Calculated properties

Compound; Symmetry; System; expt.; Theory; Remark; Result
TaV3C4; Cmmm; -; -; PET-OMAD-S (machine-learned potential); -; volume 9.3 Å3/atom
Mg3HgO4; Cmmm; under biaxial strain of -0.75% in the (100) plane; -; HSE06@PBE; -; calculated minimum vertical band gap 2.486 eV
fluorite-type stannic oxide; Fm-3m; -; SnO2 (tetragonal, P42/mnm): formation enthalpy = -580.7 kJ/mol (298 K); DFT (PBEsol); -; heat of formation -1.56 eV/atom
KLaGeO4; P4/nmm; -; -; DFT (PBEsol); -; me* 0.38 m0
Ba3Sn2; P4_32_12; +1% strain along the [001] axis, no transverse cell relaxation; -; DFT (PBEsol); -; "ΔE vs. the undeformed cell 0.534 meV per atom; axial stress under uniaxial loading (tensile positive) 0.542 GPa"
GeSiO4; Imm2; at 2.5 GPa; -; r2SCAN meta-GGA; -; "longest Ge bond length in the first coordination shell 1.734 angstrom; volume change -6.283 %"
Mn2Co3Ni3; Pmm2; +6.75% [100]/[001] shear strain; -; DFT (PBE); -; "mean density of states in a window of roughly ±0.2 eV centred on EF 1.453 states/eV per atom; spin polarization P close to the Fermi level 20.15 %; maximum spin magnetic moment on a single atom 2.328 Bohr magnetons"
Ni3B; Pnma; -; formation enthalpy = -88.9 kJ/mol (orthorhombic, 298 K); SCAN; doubtful: it includes the strain energy of another functional's geometry; heat of formation -0.24 eV/atom
H2PbFe2As2O10; C2/m; -2% biaxial strain in the (100) plane; -; PET-OMat-S (machine-learned potential); -; "ΔE vs. the undeformed cell 5.291 meV per atom; ⟨σ∥⟩ (tension positive) -3.661 GPa"
AgCuMn2Sb2; P-4m2; under biaxial strain of +0.75% in the (001) plane; -; MACE-MPA-0 (machine-learned potential); -; volume 18.9 Å3/atom
NiPt2; Fm-3m; -; -; DFT (PBE); -; volume 15.9 Å3/atom
mercuric sulfide; P6_3mc; -; HgS (F-43m): volume = 25.05 Å³/atom (diffraction); DFT (PBEsol); -; volume 25.5 Å3/atom